Calculated properties

Q: What does r²SCAN+rVV10 give for dhcp Al?
A: The V/N is 15.8 Å^3/atom.
Measurements on Al (Fm-3m) find a volume of 16.60 Å³/atom (diffraction).

Q: What does revPBE give for monoclinic YGaAlN$_3$ (Cm, monoclinic)?
A: The electron effective mass is 0.64 mₑ.

Q: What does MACE-MPA-0 (machine-learned potential) give for Mo5Cr2 (Fmmm) (+2% biaxial strain in the (001) plane)?
A: The V/N is 15.0 Å^3/atom.

Q: What does MACE-MPA-0 (machine-learned potential) give for orthorhombic AsNbO$_4$ (Pna2$_1$, orthorhombic) ([001] axis strained by +2.4%, remaining dimensions unchanged)?
A: The ΔE vs. the undeformed cell is 3.190 meV/atom and the uniaxial stress σ (positive in tension) is 2.847 GPa.

Task: estimate the PET-OMAD-S (machine-learned potential) result for NaCl-type LaN.
Answer: G$_{VRH}$ 52.22 GPa, Young's modulus E in the Hill approximation 142.3 GPa, stiffness matrix element C11 243.7 GPa, stiffness matrix element C12 136.3 GPa and stiffness matrix element C44 51.26 GPa

Task: estimate the WC result for orthorhombic Ga$_2$AlP$_3$ (Imm2, orthorhombic) (remark: doubtful: it includes the strain energy of another functional's geometry).
Answer: total energy with respect to the Cm configuration with 39% unlike-atom pairs 0.934 meV/atom

Task: estimate the SCAN result for monoclinic ZrNbRu$_2$Si$_2$ (Pm, monoclinic) ([100] axis strained uniaxially by +2%).
Answer: electronic DOS in a window of about ±0.4 eV centered on the Fermi energy 0.579 states/eV per atom, ΔE vs. the undeformed cell 3.748 meV/atom and uniaxial stress σ (positive in tension) 3.845 GPa

Q: What does HSE06@PBE give for rhombohedral ordered AlP$_{0.5}$Sb$_{0.5}$ (R3m, rhombohedral) (+3.6% shear deformation between [1$\bar{1}$00] and [11$\bar{2}$0])?
A: The theoretical bandgap is 0.79 eV.

Task: estimate the PBEsol result for hexagonal In$_2$Bi (P6/mmm, hexagonal).
Answer: average Fermi velocity 9.844 10⁵ m/s

Q: What does LDA give for WZ GaAs (remark: doubtful)?
A: The crystal density is 5.467 g cm⁻³.
In experiments on GaAs (cubic, F-43m), the density is 5.31 g/cm³ (298 K).

Q: What does PBE give for 2H-GaSb?
A: The stiffness matrix element C44 is 23.11 GPa, the ν$_H$ is 0.243, the empirically estimated Vickers hardness is 4.252 GPa, the polycrystalline longitudinal sound velocity is 3.956 km/s, the isotropic aggregate V$_S$ is 2.304 km/s and the Debye temperature Θ$_D$ from the average sound velocity is 245.0 K.
In the lab, GaSb (F-43m) shows a microindentation hardness of 4.48 GPa, a longitudinal speed of sound of 4.3 km/s, a transverse speed of sound of 2.52 km/s and a Debye temperature of 266 K. In the lab, GaSb (sphalerite, F-43m) shows a Poisson's ratio of 0.3.

Task: estimate the PET-MAD-S 1.6 (machine-learned potential) result for Ga4Al4P7Sb (Pm).
Answer: G$_{VRH}$ 44.62 GPa and Young's modulus E in the Hill approximation 111.7 GPa

Task: estimate the AM05 result for rhombohedral PbMgS$_2$ (R$\bar{3}$m, rhombohedral).
Answer: reciprocal of the direction-averaged inverse hole effective mass 0.330 mₑ

Q: What does PBE give for AlTaO4 (Pbcn)?
A: The theoretical bandgap is 3.29 eV.

Task: estimate the PET-MAD-S 1.6 (machine-learned potential) result for rhombohedral ordered Mg$_{0.5}$Zn$_{0.5}$Se (R3m, rhombohedral) ((0001) plane strained biaxially by +0.75%).
Answer: lowest q = 0 optical phonon frequency ν$_{opt}$ (minus sign if imaginary) 56.61 1/cm

Task: estimate the AM05 result for orthorhombic Mn$_5$FeSn$_2$ (Amm2, orthorhombic) (pressurized to 5 GPa).
Answer: electronic DOS in a window of about ±0.2 eV centered on the Fermi energy 0.861 states/eV per atom, spin polarisation near the Fermi level 32.59 % and largest on-site spin moment 1.674 μB

Q: What does r²SCAN+D4 give for Al5PAs4 (Cm) (remark: doubtful)?
A: The electron effective mass is 0.32 mₑ.

Task: estimate the PET-MAD-S 1.6 (machine-learned potential) result for trigonal ordered In$_{0.5}$Al$_{0.5}$As$_{0.5}$Sb$_{0.5}$ (P3m1, trigonal).
Answer: V/N 28.9 Å^3/atom

Q: What does PET-MAD-S 1.6 (machine-learned potential) give for GaAlN2 (Cm)?
A: The V/N is 10.9 Å^3/atom.

Task: estimate the r²SCAN result for a 2D sheet of GeBi$_2$Se$_2$Te$_2$ (+2% in-plane uniaxial strain perpendicular to the shortest lattice vector, other dimensions fixed).
Answer: theoretical bandgap 0.00 eV

Task: estimate the SevenNet-0 (machine-learned potential) result for orthorhombic Pb$_2$SnTiO$_6$ (Pmm2, orthorhombic).
Answer: ΔE$_f$ -1.89 eV/atom

Q: What does PBEsol give for InAgCu2 (P-3m1) (remark: without LO-TO splitting)?
A: The highest optical phonon frequency at Γ is 214 1/cm.

Q: What does PBEsol give for ZrGeSi2O8 (P3) (at 4 GPa)?
A: The theoretical min. direct gap is 4.821 eV.

Q: What does vdW-DF2 give for monoclinic ordered In$_{0.4}$Ga$_{0.2}$Al$_{0.4}$Sb (Cm, monoclinic) (-4.5% (001) biaxial strain, out-of-plane dimension fixed)?
A: The ΔE vs. the undeformed cell is 40.08 meV/atom and the average in-plane stress (σ$_{xx}$ + σ$_{yy}$)/2 (tensile > 0) is -4.415 GPa.